According to Tersoff (force field), 33R-silicon carbide (-1% [1-100] uniaxial strain) has a volume of 10.3 Å³ per atom. Experiment gives unstrained SiC (P3m1) a volume of 10.34 Å³/atom (diffraction).
At the PET-OMat-S (machine-learned potential) level, LiCo4PBi2 (P4/mmm) shows a lowest optical phonon frequency at Γ (imaginary shown as negative) of -85.15 1/cm.